| Crystal | Symmetry | Method | Mean atomic volume [Å^3/atom] | observed |
|---|---|---|---|---|
| LaSc3O6 | Pc | DFT-r2SCAN | 12.5 | - |
| Ga2HfTaN5 | Pca21 | DFT-r2SCAN | 12.1 | - |
| MgFeGa | P4122 | DFT-r2SCAN | 15.4 | - |
| Co2BPSe6 | Pmn21 | r²SCAN+rVV10 | 18.0 | - |
| FeCoRhSbAs4 | Pc | r²SCAN+rVV10 | 16.8 | - |
| MnTiIrO6 | Pc | r²SCAN+U | 10.2 | - |
| BaCu4O5 | C2/m | DFT-r2SCAN | 12.9 | - |
| FeVO4 | I41md | r²SCAN+U | 10.1 | FeVO4 (Cmcm): volume 11.86 Å³/atom (diffraction) |
| Co4Rh5Pt | C2221 | DFT-r2SCAN | 13.0 | - |
| AgNiFeSnO5 | Pca21 | r²SCAN+U | 12.2 | - |
| GaZr3N5 | Cmc21 | DFT-r2SCAN | 12.5 | - |
| Nb2HgZn2Al2Si2 | P21/m | DFT-r2SCAN | 16.4 | - |
| HgMoSe2 | P-6m2 | r²SCAN+rVV10 | 23.6 | - |
| Mn2Sc2Se5 | R3m | r²SCAN+rVV10 | 23.2 | - |
| Be2MnO3 | Pna21 | r²SCAN+U | 8.6 | - |
| PmP2O6Br | C2/m | r²SCAN+rVV10 | 15.4 | - |
| CoWO3(BO3) | P-1 | r²SCAN+U | 11.0 | - |
| alpha-B2O3 | P3121 | r²SCAN+rVV10 | 8.9 | volume 9.05 Å³/atom (diffraction) |
| MnPdSb6 | C2/m | r²SCAN+rVV10 | 26.3 | - |
| PtVSbS6 | P2/m | r²SCAN+rVV10 | 20.5 | - |
| Pd13Te3 | Fd-3m | DFT-r2SCAN | 16.3 | volume 15.88 Å³/atom (diffraction) |
| BaSrCa2Si2 | Pmc21 | DFT-r2SCAN | 31.8 | - |
| V3Cr5Ag2 | P4/mmm | DFT-r2SCAN | 14.4 | - |
| GeRuO3 | Cmc21 | DFT-r2SCAN | 10.1 | - |